First-principles data

formula; symmetry; system; measured; functional; calculated minimum direct band gap [eV]
Ba5In4S7Te4; Imm2; -; band gap 2.13 eV (optical absorption edge); DFT-PBEsol; 1.213
Rb2PbGeO4; C2, no. 5; -; -; optB88-vdW; 2.723
CsAuSe; Cmcm; -; -; PBE0@PBE; 3.508
HfPbSi2N4O2; P1, no. 1; -; -; GW (G0W0 from PBEsol); 2.471
ordered Ga0.25Al0.75P; Cm, no. 8; keeping the GaAl3As4 lattice; -; HSE06@PBE; 2.469
Sr2ZrTiO6; I4/m; -; -; optB86b-vdW; 2.751
Ba2SrTi3O9; Pm, no. 6; -; -; HSEsol; 4.164
ordered Sc0.5In0.5N; P4/mmm, no. 123; applied [100]–[001] shear of +2.25%; -; GW (G0W0 from PBE); 1.414
ordered MgTi0.5Hf0.5O3; R3, no. 146; -; -; PBEsol0; 6.241
ordered In0.5Al0.5As0.75P0.25; Pm, no. 6; -; -; HSE06@PBE; 1.469
Mg2TiSiO6; R3; -; -; mBJ; 4.644
orthorhombic Sb2Se3; Pnma; +3% biaxial strain in the (100) plane, other dimensions held; unstrained Sb2Se3 (orthorhombic, Pnma): smallest direct gap 1.17 eV (298 K); vdW-DF; 0.979
In2YAl3N6; Cm; -0.5% biaxial strain in the (001) plane; -; DFT-PBE; 1.682
As2Se3; C2/m, no. 12; keeping the As2Te3 lattice; unstrained As2Se3 (phase not stated): smallest direct gap 2.0 eV (single crystal, 300 K, optical absorption); DFT-HSE06; 0.880
MgZn2O3; P3m1; at 4 GPa; MgZn2O3 (alloy, P63mc): band gap 3.99 eV (film, optical transmission); DFT-r2SCAN; 1.843
Ga2Al3BN6; P3m1, no. 156; -; -; revPBE; 2.854